Simulation summary

SrB2S4 [R-3] by r²SCAN => lattice constant a 8.685 Å, lattice constant c 21.78 Å, density 2.494 g/cm³, mean distance to the nearest neighbour 1.985 Å, shortest distance from Sr to another atom 3.039 Å; vs lab value: a = 8.605, c = 21.542 Å (diffraction)
akimotoite (MgSiO3) by HSE06 => lattice constant a 4.724 Å, lattice constant c 13.55 Å, density 3.820 g/cm³, mean distance to the nearest neighbour 1.808 Å, shortest distance from Mg to its first shell of neighbours 1.991 Å, longest distance from Mg to its first shell of neighbours 2.171 Å; vs lab value: a = 4.722, c = 13.56 Å (ilmenite, hexagonal setting, powder X-ray diffraction), density 3.795 g/cm³ (ilmenite structure, 298 K)